{"formula": "Ga₂AsN", "sg": "Cm", "xc": "MACE-MPA-0+D3(BJ) (machine-learned potential)", "volume [Å³/atom]": 16}
{"formula": "Cu₈Ag₄NiCo₃", "sg": "P3m1", "xc": "PET-OMat-S (machine-learned potential)", "formation energy [eV/atom]": 0.2}
{"formula": "NbB₂", "sg": "Cmmm", "xc": "GGA-PBE", "density of states within about 0.4 eV of the Fermi level [states/eV per atom]": 0.335}
{"formula": "SnGe3Se2Te2", "sg": "Cm", "case": "(010) surface, 4.1 Å film", "xc": "GGA-PBEsol", "ionization potential [eV]": 4.7}
{"formula": "ZrO₂", "sg": "P4₂/nmc", "case": "oxygen-site chlorine, 1 out of 16", "xc": "GGA-PBEsol", "lattice constant a [Å]": 3.643, "lattice constant c [Å]": 5.397, "mean distance from the doped site to its 2 nearest neighbours [Å]": 2.417, "change in volume per atom [%]": 7.565}
{"formula": "InGaSSe", "sg": "R3m", "xc": "PBE+D3(BJ)", "lattice constant a [Å]": 3.804, "lattice constant c [Å]": 24.01, "density [g/cm³]": 4.895, "mean distance to the nearest neighbour [Å]": 2.512, "mean spacing of the layers [Å]": 8.002}
{"formula": "WO3", "sg": "P4/nmm", "case": "neutral O interstitial, 32-atom cell", "xc": "DFT-LDA", "remark": "doubtful: the moment doesn't fit the electron count, so bands are partly filled on this k-mesh", "net spin moment of the cell [μB]": 2.222, "largest spin moment on one atom [μB]": 1.808}
{"formula": "ordered Hf₀.₅Ti₀.₅Si", "sg": "P2₁/m", "case": "(010) surface, 7.4 Å thick film", "xc": "r²SCAN", "work function [eV]": 3.8}
{"formula": "Nb₂Zr", "sg": "Fmmm", "case": "(010) surface, 9.9 Å thick film", "xc": "PW91", "remark": "doubtful", "density of states at the Fermi level [states/eV per atom]": 1.529}
{"formula": "Ta", "sg": "Im-3m", "xc": "GGA-PBE", "volume [Å³/atom]": 18, "experiment": "volume 18.01 Å³/atom (diffraction)"}
{"formula": "InAl2P3", "sg": "Imm2", "xc": "r²SCAN0", "computed widest gap near the Fermi level [eV]": 3.074, "computed gap between filled and empty levels [eV]": 3.074}
{"formula": "Al5P2As3", "sg": "R3m", "case": "(11-20) surface, 5.9 Å film", "xc": "HSE", "ionization potential [eV]": 5.9}
{"formula": "Nb4C3", "sg": "R-3m", "case": "(11-20) surface, 4.7 Å film", "xc": "GGA-PBE", "density of states within about 0.2 eV of the Fermi level [states/eV per atom]": 0.786}
{"formula": "Al₂GaP₃", "sg": "C222", "case": "aluminum-site tin (site 1 of 3), 1 out of 8", "xc": "GGA-PBEsol", "computed widest gap near the Fermi level [eV]": 1.438, "computed gap between filled and empty levels [eV]": 0.000}
{"formula": "Sn₂CuAu", "sg": "P6̄m2", "case": "neutral copper-on-tin antisite (next to 3 Au and 3 Cu), 32-site supercell, all Δμ = 0 relative to the elemental phases", "xc": "PET-OMat-S (machine-learned potential)", "formation energy [eV]": 0.9}
{"formula": "ZnO", "sg": "F-43m", "case": "(110) surface, 6.4 Å film", "xc": "DFT-LDA", "electron affinity [eV]": 4.9, "experiment": "ZnO (wurtzite, P63mc): electron affinity 4.35 eV"}
{"formula": "In₃PAsSb", "sg": "P3m1", "xc": "MACE-MPA-0 (machine-learned potential)", "bulk modulus [GPa]": 49}
{"formula": "SnPt2S3Se3", "sg": "Cm", "case": "sheet, 1 layer", "xc": "HSE06@PBE", "computed band gap [eV]": 1.7}
{"formula": "Ni₂Fe₃", "sg": "C2/m", "xc": "DFT-LDA", "density of states within about 0.2 eV of the Fermi level [states/eV per atom]": 0.995, "spin polarisation near the Fermi level [%]": -63.14, "largest spin moment on one atom [μB]": 2.641, "experiment": "Fe0.6Ni0.4 (alloy, Fm-3m): ordered moment 2.44 μB (polycrystal, for Fe, 298 K, disordered, neutron scattering)"}
{"formula": "Bi₂In₂Ni₃", "sg": "C2/m", "case": "(001) surface, 5.1 Å thick film", "xc": "r²SCAN", "mean distance to the nearest neighbour [Å]": 2.547, "distance between the film's outermost nuclei [Å]": 3.180, "shortest distance between two atoms [Å]": 2.463}
{"formula": "ZnGaInO₄", "sg": "R3m", "case": "neutral missing oxygen atom (next to 1 Ga), +0.8% biaxial strain in the (0001) plane of the ordered structure, 28-atom supercell", "xc": "PBE0@PBE", "computed widest gap near the Fermi level [eV]": 1.664, "computed gap between filled and empty levels [eV]": 1.447, "experiment": "undoped ZnGaInO4 (R-3m): band gap 3.5 eV (single crystal)"}
{"formula": "AlN", "sg": "F-43m", "case": "(110) surface, 13.8 Å film", "xc": "PET-OMat-S (machine-learned potential)", "surface energy [J/m2]": 2.3}
{"formula": "ordered Cd₀.₅Zn₀.₅Te", "case": "thin (110)-oriented layer, approx. thickness 9 Å, Se instead of the outermost Te", "xc": "GGA-PBEsol", "mean distance to the nearest neighbour [Å]": 2.528, "height between the outermost atoms [Å]": 6.744, "distance from a replaced site to the nearest atom of the rest of the film [Å]": 2.419}
{"formula": "Sn₈CuAu", "sg": "C222", "xc": "PET-MAD-S 1.6 (machine-learned potential)", "lowest optical phonon at the zone centre (negative if imaginary) [cm⁻¹]": 31.93}
{"formula": "Zn₃SeTe₂", "sg": "P3m1", "case": "(112̄0) surface, 8.4 Å thick film", "xc": "RPBE", "electron affinity [eV]": 3.3}
{"formula": "ordered Sn₀.₅Ge₀.₅O", "sg": "P4/nmm", "case": "neutral missing germanium atom, 32-site supercell, all Δμ = 0 relative to the elemental phases", "xc": "DFT-LDA", "formation energy [eV]": 1.1}
{"formula": "PtCs₂Cl₃I₃", "sg": "R3m", "case": "(112̄0) surface, 16.1 Å thick film", "xc": "GGA-PBE", "ionization potential [eV]": 6.0}
{"formula": "ZrTe₂", "sg": "P3̄m1", "case": "2D sheet, number of layers: 2", "xc": "GGA-PBEsol", "density of states within about 0.2 eV of the Fermi level [states/eV per atom]": 0.330}
{"formula": "Li₂Ca", "sg": "I4/mmm", "case": "(100) surface, 5.7 Å thick film", "xc": "GGA-PBEsol", "work function [eV]": 2.9}
{"formula": "TaTiO4", "sg": "Cmmm", "case": "(010) surface, 10.2 Å film", "xc": "MACE-MPA-0 (machine-learned potential)", "surface energy [J/m2]": 0.5}
{"formula": "SnCuO₂", "sg": "P4mm", "xc": "rev-vdW-DF2", "mean Fermi velocity [10⁵ m/s]": 3.659}
{"formula": "PbCO₃", "case": "thin (010)-oriented layer, approx. thickness 8 Å, Se instead of the outermost O", "xc": "WC", "electron affinity [eV]": 3.4}